Au3Ga3Se4Te2, sheet
functional: DFT (LDA)
remark: doubtful
electron work function: 5.5 eV

Sn2VSe4Te2 [P3m1]
functional: PBEsol+DMFT
highest long-lived on-site d-electron moment in the paramagnetic (PM) phase: 1.024 μB
highest instantaneous on-site magnetic moment of the d electrons: 2.213 μB
effective mass enhancement: 1.501

AuHfSi2 [P4/nmm]
functional: hybrid DFT (HSE06)
remark: without LO-TO splitting
highest Γ-point phonon frequency: 302 1/cm

SrGeS2 [P4/mmm]
functional: DFT (r2SCAN)
theoretical E_gap: 0.8 eV

In5Au3Ag3Cu [P3m1]
functional: DFT (r2SCAN)
volume: 22 A^3/atom

NiCuCs2Cl6 [P-3m1], in the unit cell of Rb2CuNiCl6
functional: r2SCAN+rVV10
theoretical E_gap: 0.0 eV

PtSTe [F-43m]
functional: DFT-PBEsol
Hill shear modulus: 22.17 GPa
E_Hill: 57.35 GPa
elastic stiffness coefficient c11: 66.33 GPa
elastic stiffness coefficient c12: 36.29 GPa
elastic stiffness coefficient c44: 28.77 GPa

Mo7Ta [P4/mmm]
functional: DFT (LDA)
theoretical E_gap: 0.0 eV

BaLi4Sb2 [R-3m]
functional: HSEsol
theoretical min. direct gap: 1.617 eV

SrTeSe2 [P4mm]
functional: PET-OMat-S (machine-learned potential)
ΔHf: -0.9 eV per atom

C2H3P [Cmc2_1], at 4.5 gigapascals
functional: PBEsol+D3(BJ)
lowest zone-center optical phonon frequency (negative if imaginary): 117.2 1/cm

SnTe3 [P4/nmm]
functional: DFT (LDA)
elastic stiffness coefficient c33: 85.65 GPa
elastic stiffness coefficient c44: 5.27 GPa
Poisson's ratio νH in the Hill approximation: 0.365

orthorhombic In2Ba2O5
functional: DFT-PBEsol
optical transition energy (median): 7.230 eV

Sn2AuCuCa [P-1]
functional: SevenNet-0 (machine-learned potential)
bulk modulus B0: 56 GPa

Rb5RhTeO2 [P4/mmm]
functional: DFT-PBEsol
remark: doubtful
effective mass of electrons: 4.11 m_0

B20 RuSi
functional: rVV10
theoretical min. direct gap: 0.354 eV
measured: band gap = 0.31 eV (activated resistivity)

CuEu2H6 [P-3m1]
functional: hybrid DFT (HSE06)
net spin moment: 1.5 μ_B/atom

Sc5CN4 [I4/m]
functional: PET-OMAD-S (machine-learned potential)
volume: 11 A^3/atom

Al3PtTiTa [P-3m1], P-3m1 chemical order, 62% hetero-pairs
functional: DFT (r2SCAN)
ΔHf: -0.7 eV per atom

Ir5V [Cmmm]
functional: DFT-PBEsol
unit-cell parameter a: 3.806 angstrom
lattice constant b: 11.39 angstrom
c-axis length: 3.815 angstrom
calculated density: 20.32 g/cc
mean distance to the closest neighbouring atom: 2.657 angstrom

Nb2S5 [Pnma]
functional: hybrid DFT (HSE06)
theoretical min. direct gap: 1.522 eV
optical transition energy (median): 3.767 eV

Mg2CdZnS4 [P3m1], -1.2% biaxial strain in the (0001) plane
functional: DFT-PBEsol
hole effective mass mh* harmonically averaged over directions: 0.613 m_0
energy difference ΔE with respect to the unstrained lattice: 2.327 meV per atom
mean biaxial stress (tension positive): -1.304 GPa

In2GaTe2S [P4mm]
functional: TM
reflectivity R(λ = 589 nm): 34.01 %
RI at 589 nm: 3.026
k at 589 nm: 1.461
RI at 193 nm: 1.032
k at 193 nm: 1.992

InPd4Ni [Cmmm], at 1.5 gigapascals
functional: r2SCAN+rVV10
theoretical E_gap: 0.0 eV

C11H8BrN3O [P-1], at 2 gigapascals
functional: r2SCAN+D3(BJ)
remark: doubtful
hole effective mass mh* harmonically averaged over directions: 1.888 m_0

Ga5InAl2As7Sb [Pm], uniaxially strained by +1% along [001]
functional: DFT (r2SCAN)
volume: 24 A^3/atom

In3GaP3Sb [Amm2]
functional: SOGGA11
lowest zone-center optical phonon frequency (negative if imaginary): 26.10 1/cm

GaNi2PtSc4 [R-3m]
functional: DFT-PBEsol
elastic stiffness coefficient c33: 190.0 GPa
elastic stiffness coefficient c44: 40.28 GPa
Poisson's ratio νH in the Hill approximation: 0.330
polycrystalline longitudinal sound velocity: 5.031 km/s
vt (polycrystal): 2.537 km/s
Debye temperature from elastic wave velocities: 332.1 K

CSe2 [Pa-3]
functional: rVV10
ΔHf: 0.7 eV per atom

CdZnGeO4 [P2/m]
functional: DFT (r2SCAN)
volume: 11 A^3/atom

Sc4ZnAs4S [R3m], uniaxially strained by -1% along [11-20]
functional: MACE-MPA-0+D3(BJ) (machine-learned potential)
energy difference ΔE with respect to the unstrained lattice: -0.079 meV per atom
uniaxial normal stress (compression negative): -0.093 GPa

In2CdSiO6 [R3], uniaxially strained by +3% along [0001]
functional: DFT (r2SCAN)
effective mass of electrons: 0.22 m_0